DD-RSH-CAM with spin-orbit coupling run on MgAl2Se2S2 (space group R-3m, no. 166) finished: calculated bandgap energy = 3.94 eV
optB86b-vdW run on Tl2ZnSe2S2 (space group C2) finished: magnetization M = 0.00 μ_B/atom
a learned potential, harmonic, on a structure that the potential relaxed and DFT didn't run on SrMg4Sn4 (space group P4/mmm, no. 123), element: Sr finished: lowest Γ-point optical phonon frequency from a machine-learned potential (negative if imaginary) = 48 cm-1, MLIP highest zone-center phonon frequency without the non-analytical correction = 229 cm-1, lowest cell-doubling zone-boundary phonon frequency (MLIP, imaginary modes shown as negative) = 22 cm-1, frequency of the most unstable phonon mode with a machine-learned interatomic potential (negative, or 0 if all modes are stable) = 0 cm-1, maximum phonon frequency (machine-learning potential) = 266 cm-1, MLIP-predicted mean phonon wavenumber = 126 cm-1
r2SCAN+rVV10 run on Ba2ScPaO6 (space group R-3, no. 148) finished: ΔH_f = -3.71 eV atom⁻¹
DFT (r2SCAN) run on Rb3Au3Sb2 (space group R-3m) finished: mean atomic volume = 33.6 A^3/atom [expt.: volume = 32.49 Å³/atom (diffraction)]
DFT (r2SCAN) run on Ca2C (space group C2/m, no. 12) finished: mean atomic volume = 29.6 A^3/atom
r2SCAN+rVV10, for the best-conducting or the mean polarisation run on anti-rutile dititanium nitride finished: lowest plasmon energy (best-conducting or mean polarization) = 9.38 eV
r2SCAN+rVV10 run on KNi2Te2 (space group I4/mmm, no. 139) finished: D_calc = 5.83 g/cm^3, signed distance to the hull of all other phases (positive above) = 35 meV atom⁻¹, cohesion energy = 3.61 eV atom⁻¹, density of states at the Fermi level = 0.33 per eV per atom
DFT (r2SCAN) run on Na3Hg6Sn4F23 (space group P1, no. 1) finished: mean atomic volume = 18.0 A^3/atom
DFT (r2SCAN) run on PdAgH2 (space group R-3m, no. 166), nonmagnetic calculation finished: shear modulus = 17.7 GPa, modulus of elasticity = 50.7 GPa
DFT (r2SCAN) run on orthorhombic perovskite YGaO3 (remark: without LO-TO splitting) finished: highest optical phonon frequency at Γ = 676 cm-1
DFT (r2SCAN) run on O4-lithium cobaltate finished: mean atomic volume = 8.3 A^3/atom [expt.: LiCoO2 (R-3m): volume = 8.04 Å³/atom (298 K, diffraction)]
r2SCAN+rVV10 run on KBiO2 (space group C2/c, no. 15) finished: D_calc = 6.31 g/cm^3, signed distance to the hull of all other phases (positive above) = -46 meV atom⁻¹, cohesion energy = 3.84 eV atom⁻¹
DFT (r2SCAN) run on LaPdGe (space group I41md) finished: ΔH_f = -1.01 eV atom⁻¹
r2SCAN+rVV10 run on PbGe2S3 (space group Pnma, no. 62) finished: mean atomic volume = 22.8 A^3/atom
DFT (r2SCAN) run on RbVTeO6 (space group P1) (remark: without LO-TO splitting) finished: highest optical phonon frequency at Γ = 988 cm-1
r2SCAN+rVV10 run on CsLiTeO3 (space group R3m, no. 160) finished: D_calc = 4.12 g/cm^3, signed distance to the hull of all other phases (positive above) = 58 meV atom⁻¹, cohesion energy = 3.92 eV atom⁻¹
r2SCAN+rVV10 run on Sr2Ca3In2N3 (space group Cmmm) finished: D_calc = 4.23 g/cm^3, signed distance to the hull of all other phases (positive above) = 111 meV atom⁻¹, cohesion energy = 3.75 eV atom⁻¹, density of states at the Fermi level = 0.67 per eV per atom
r2SCAN, from the Fermi surface run on Y5Si3 (space group P6_3/mcm, no. 193) finished: direction-averaged plasma frequency = 1.69 eV
DFT (PBEsol) run on Sr2Pt (space group R-3m, no. 166) finished: mean atomic volume = 36.7 A^3/atom
r2SCAN+D4 run on LaTeCl (space group P4/nmm) finished: magnetization M = 0.00 μ_B/atom
DFT (r2SCAN) run on Mo2Ag5Zn13 (space group R-3m) finished: mean atomic volume = 14.8 A^3/atom
DFT (r2SCAN) run on ZrCuSn2 (space group P4/nmm) finished: mean atomic volume = 20.1 A^3/atom
G0W0 with spin-orbit coupling run on Na2LiAuTe2 (space group C2/c, no. 15) finished: calculated bandgap energy = 3.15 eV
DFT (r2SCAN) run on lithium chloride (space group Pm-3n, no. 223) finished: magnetization M = 0.00 μ_B/atom
r2SCAN+D4 run on LaGaGeI (space group R-3m, no. 166) finished: D_calc = 5.64 g/cm^3
DFT (r2SCAN) run on Li5AuN2 (space group P-3m1, no. 164) finished: signed distance to the hull of all other phases (positive above) = 38 meV atom⁻¹
DFT (PBE) run on triiron silicide (space group Pm-3m, no. 221) finished: magnetization M = 1.55 μ_B/atom [expt.: Fe3Si (D0_3 (AlFe3 type), Fm-3m): saturation moment per atom = 1.21 μB (6.5 K)]
phonons alone in r2SCAN, at 300 K run on SrCaPd2H4 (space group P4/mmm) finished: r2SCAN electron mean free path at 300 K = 14.5 nm
DFT (r2SCAN) run on AuGa (space group P2_13, no. 198) finished: magnetization M = 0.00 μ_B/atom
DFT (r2SCAN) run on bowieite (rhodium sesquisulfide) finished: D_calc = 6.37 g/cm^3, signed distance to the hull of all other phases (positive above) = -22 meV atom⁻¹, cohesion energy = 4.57 eV atom⁻¹ [expt.: density = 6.4 g/cm³ (298 K), cohesive energy = 4.61 eV per atom]
DFT (r2SCAN) run on Ga3Si5P2 (space group R3m, no. 160) finished: magnetization M = 0.00 μ_B/atom